Computed values

At the HSE06@PBE level, hexagonal Ga2TeSe (space group P63mc) shows a computed band gap E_g of 1.0 eV. In the lab, GaTe0.5Se0.5 (alloy, monoclinic, C2/m) shows a band gap of 1.8 eV (nanostructure, photoluminescence).
At the HSE06@PBE level, triclinic In5AlP5As (space group P1) shows a computed band gap E_g of 1.3 eV.
According to DFT-HSE06, a monoclinic AlAgSSe(010) slab (space group Cc) (12.2 Å slab) has a computed band gap E_g of 2.7 eV.
According to vdW-DF-cx, a hexagonal PtNi(11-20) slab (space group P-6m2) (6.8 Å slab) has a computed band gap E_g of 0.0 eV. In the lab, bulk Pt0.5Ni0.5 (alloy, disordered fcc, Fm-3m) shows a band gap of 0 eV (a metal, no gap).
According to r2SCAN+SOC, a (10-10)-oriented film of ReTiSi (≈8-Å-thick layer with the outermost Re substituted by Mo, indices in the ordered crystal's lattice basis) has a computed band gap E_g of 0.0 eV.
At the DFT-PBE level, orthorhombic SnGe (space group Pmm2) shows a computed band gap E_g of 0.0 eV.
At the HSE06@PBE level, a (001)-oriented film of HfO2 (hafnium(IV) oxide) (approximately 10 Å thick) shows a computed band gap E_g of 5.4 eV.
According to DFT-r2SCAN, Sc3BiO4Se2 (space group Amm2) has a computed band gap E_g of 1.4 eV.
At the DFT-PBE level, 2H-WSSe (space group P63mc) shows a computed band gap E_g of 0.9 eV. When WSSe (P3m1) is measured, the optical gap is 1.84 eV (film, 1 layer, photoluminescence band centre).
According to PBE0@PBE, the (100) surface of SnGeO4 (space group Cmmm) (13.1 Å film) has a computed band gap E_g of 2.9 eV.
At the WC level, orthorhombic palladium monosilicide shows a computed band gap E_g of 0.0 eV. Measurements on it find a band gap of 0 eV (B31, a metal, no gap).
At the DFT-r2SCAN level, rhombohedral Ga4P2AsSb (space group R3m) (remark: doubtful: the gap is so narrow that the bands may be crossed or inverted) shows a computed band gap E_g of 0.1 eV.
At the DFT-PBEsol level, a monoclinic Al2Cu3(001) slab (space group C2/m) (5.2 Å slab) shows a computed band gap E_g of 0.0 eV. Experimentally, bulk Al2Cu3 (δ) has a band gap of 0 eV (metallic, no gap).
At the DFT (LDA) level, a nanosheet of monoclinic TiHfS4 (space group C2/c) (2 layers thick) shows a computed band gap E_g of 0.4 eV.
According to DFT-PBE, the (110) surface of HfTi3N4 (space group P4/mmm) (10.9 Å film) has a computed band gap E_g of 0.0 eV.
According to DFT-PBE, InGaSc2O6 (space group Cm) has a computed band gap E_g of 3.4 eV.